Simulation summary

crystal & symmetry & case & method & theoretical band gap [eV] & experimental value \\
\hline
A-type Y$_2$O$_3$ & - & (11$\bar{2}$0) slab, t$_{film}$ = 9.2 Å & HSE06@PBE & 4.13 & bulk Y2O3 (cubic, Ia-3): band gap = 5.6 eV \\
PtS & #131 & - & LAK & 1.01 & optical gap = 1.4 eV (at an unstated temperature, by diffuse reflectance) \\
VScAs$_2$Cl$_2$ & #6 & - & PBE+D3(BJ) & 0.41 & - \\
HfPtS4 & - & sheet & r2SCAN+rVV10 & 1.51 & - \\